First-principles data

In$_{2}$Al$_{3}$Sb$_{5}$ (Cm), In$_\text{Al}^{×}$ defect (site 1 of 3), simulation box of 30 atoms by PBE → mean outward displacement of first-shell atoms from the defect site 0.126 angstrom, largest host-atom relaxation distance 0.144 angstrom
hcp cobalt metal (P6$_{3}$/mmc) by PBEsol → density of electronic states g(E) within roughly 0.2 eV on either side of the Fermi level 0.852 states/eV per atom, spin polarization near E$_{F}$ -62.03 %, largest single-site spin moment (m$_{max}$) 1.552 μB [experiment: ordered moment = 1.71 μB (powder, for Co)]
Ta3N5 (Cmcm), (001) surface, 10.2 Å film by HSE06@PBE → E$_{vac}$ − E$_{VBM}$ 5.38 eV [experiment: Ta3N5 (orthorhombic, Cmcm): ionisation energy = 6.2 eV (nanostructure, UPS)]
NiSi2 (Fm-3m), (111) surface, 9.3 Å film by vdW-DF-cx → γ$_{surf}$ 1.40 J m-2